Within GGA-PBEsol, Cd8Zn23CoTe32 (P-42m) is found to have a largest atomic moment of 2.00 μB, a magnetisation of 0.00 T and a lead of parallel spins over the best other order of -6 meV per magnetic atom. Within r2SCAN meta-GGA, Mn3Co3Ga2 (Pmmm) (remark: the magnetic order is undecided) is found to have a largest atomic moment of 3.58 μB, a magnetisation of 1.75 T, a size of the spin polarisation at Fermi level of 22 % and a lead of parallel spins over the best other order of 2 meV per magnetic atom. Gd8Nb7VO32 (C2) was studied in r2SCAN meta-GGA (remark: the magnetic order is undecided), where its largest atomic moment equals 6.88 μB, its magnetisation equals 0.00 T and its lead of parallel spins over the best other order equals -1 meV per magnetic atom. Ti7RuV16O32 (I222) was studied in HSE06 hybrid DFT (remark: the magnetic order is undecided), where its largest atomic moment equals 2.69 μB, its magnetisation equals 0.08 T and its lead of parallel spins over the best other order equals -175 meV per magnetic atom. Experimentally, GdNiO3 (Pnma) has a saturation moment per atom of 1.5 μB (powder, in a saturating field, 2 K, magnetization to 14 T). Within r2SCAN meta-GGA, GdNiO3 (Pnma) (remark: the magnetic order is undecided) is found to have a largest atomic moment of 6.86 μB, a magnetisation of 1.74 T, a size of the spin polarisation at Fermi level of 100 % and a lead of parallel spins over the best other order of 1 meV per magnetic atom. Gd2Si2O7 (Pnma) was studied in r2SCAN meta-GGA (remark: the magnetic order is undecided), where its largest atomic moment equals 6.85 μB, its magnetisation equals 0.00 T and its lead of parallel spins over the best other order equals -1 meV per magnetic atom. Within r2SCAN meta-GGA, Y3Ga3Si (Imm2) (remark: the magnetic order is undecided) is found to have a largest atomic moment of 0.12 μB, a magnetisation of 0.05 T and a size of the spin polarisation at Fermi level of 8 %. Within r2SCAN meta-GGA, Sr23MgNb4O32 (Cm) is found to have a largest atomic moment of 0.42 μB, a magnetisation of 0.00 T and a lead of parallel spins over the best other order of -9 meV per magnetic atom. perovskite CaRhO3 (Pnma) was studied in r2SCAN meta-GGA, where its largest atomic moment equals 0.50 μB, its magnetisation equals 0.21 T and its size of the spin polarisation at Fermi level equals 100 %. SrCr2O4 (Pmmn) was studied in r2SCAN meta-GGA, where its largest atomic moment equals 2.38 μB, its magnetisation equals 0.00 T and its lead of parallel spins over the best other order equals -45 meV per magnetic atom. Ce5Ge3C (P63/mcm) was studied in r2SCAN meta-GGA, where its largest atomic moment equals 0.96 μB, its magnetisation equals 0.22 T, its size of the spin polarisation at Fermi level equals 96 % and its lead of parallel spins over the best other order equals 19 meV per magnetic atom. Within r2SCAN meta-GGA, TaFePt6 (P4/mmm) is found to have a largest atomic moment of 3.59 μB, a magnetisation of 0.00 T, a size of the spin polarisation at Fermi level of 0.00 % and a lead of parallel spins over the best other order of -59 meV per magnetic atom.